DFT results

| Compound | Space group | System | experiment | Theory | Result |
|---|---|---|---|---|---|
| tetragonal LuNaSSe | I41md, No. 109 | uniaxial [110] strain of +1.5% | - | PBE | lattice constant a 5.638 Å; lattice constant c 11.68 Å; density 5.530 g/cm³; mean distance to the nearest neighbour 2.732 Å; shortest distance from S to its first shell of neighbours 2.652 Å; longest distance from S to its first shell of neighbours 2.996 Å |
| HfTaAl3C4 | P-6m2 | -1.6% uniaxial strain along [1-100] | - | PBEsol | lattice constant a 3.257 Å; lattice constant c 21.75 Å; density 8.031 g/cm³; mean distance to the nearest neighbour 2.055 Å; shortest distance from Ta to its first shell of neighbours 2.212 Å; longest distance from Ta to its first shell of neighbours 2.415 Å |
| Pb3ZrHf2O9 | P4/mmm | at 2.5 GPa | - | LDA | lattice constant a 4.072 Å; lattice constant c 12.22 Å; density 9.948 g/cm³; mean distance to the nearest neighbour 2.200 Å; shortest distance from Zr to its first shell of neighbours 2.036 Å; longest distance from Zr to its first shell of neighbours 2.055 Å |
| rhombohedral HfNb2VC4 | R3m, No. 160 | under biaxial strain of +0.5% in the (0001) plane | - | PBE | lattice constant a 3.167 Å; lattice constant c 30.61 Å; density 8.682 g/cm³; mean distance to the nearest neighbour 2.211 Å; shortest distance from Nb to its first shell of neighbours 2.229 Å; longest distance from Nb to its first shell of neighbours 2.248 Å |
| tetragonal ordered Si0.5Ge2.5N4 | I-4, No. 82 | under biaxial strain of +1% in the (001) plane | - | PBE | lattice constant a 6.899 Å; lattice constant c 6.696 Å; density 5.245 g/cm³; mean distance to the nearest neighbour 1.823 Å; shortest distance from Ge to its first shell of neighbours 1.851 Å; longest distance from Ge to its first shell of neighbours 1.889 Å |
| AgYO2 | P63/mmc | -0.5% biaxial strain in the (11-20) plane | - | PBEsol | lattice constant a 3.479 Å; lattice constant c 12.19 Å; density 5.921 g/cm³; mean distance to the nearest neighbour 2.082 Å; shortest distance from Y to its first shell of neighbours 2.254 Å; longest distance from Y to its first shell of neighbours 2.260 Å |
| Li2NbBiO6 | R-3 | - | - | PBEsol | lattice constant a 5.209 Å; lattice constant c 14.30 Å; density 6.103 g/cm³; mean distance to the nearest neighbour 1.970 Å; shortest distance from O to its first shell of neighbours 1.952 Å; longest distance from O to its first shell of neighbours 2.106 Å |
| monoclinic InGaAlP3 | Cm, No. 8 | - | - | PBE | lattice constant a 13.25 Å; lattice constant b 3.990 Å; lattice constant c 5.660 Å; density 3.737 g/cm³; mean distance to the nearest neighbour 2.409 Å; β of the conventional cell 115.3 ° |
| IrBi2 | P21/c | - | a = 6.901, b = 6.788, c = 6.962 Å (powder, cell quoted from ICSD 424397, on the paper's own axes) | r2SCAN | lattice constant a 6.945 Å; lattice constant b 6.848 Å; lattice constant c 7.033 Å; density 13.45 g/cm³; mean distance to the nearest neighbour 2.729 Å; β of the conventional cell 115.7 ° |
| rhombohedral ordered Ga0.8Al0.2P0.2As0.8 | R3m, No. 160 | under biaxial strain of +1% in the (0001) plane | - | PBEsol | lattice constant a 4.014 Å; lattice constant c 48.45 Å; density 4.691 g/cm³; mean distance to the nearest neighbour 2.432 Å; shortest distance from P to its first shell of neighbours 2.360 Å; longest distance from P to its first shell of neighbours 2.426 Å |
| 4H-SiC | - | under biaxial strain of +2.4% in the (0001) plane | unstrained SiC (4H, P63mc): a = 3.079, c = 10.073 Å, density 3.22 g/cm³ (298 K, from lattice parameters) | PBE | lattice constant a 3.167 Å; lattice constant c 10.08 Å; density 3.041 g/cm³; mean distance to the nearest neighbour 1.905 Å; shortest distance from C to its first shell of neighbours 1.902 Å; longest distance from C to its first shell of neighbours 1.931 Å |
| orthorhombic TiWO5 | Pmn21, No. 31 | under biaxial strain of -1.2% in the (001) plane | - | r2SCAN | lattice constant a 3.746 Å; lattice constant b 3.827 Å; lattice constant c 12.70 Å; density 5.684 g/cm³; mean distance to the nearest neighbour 1.809 Å; shortest distance from O to its first shell of neighbours 1.714 Å |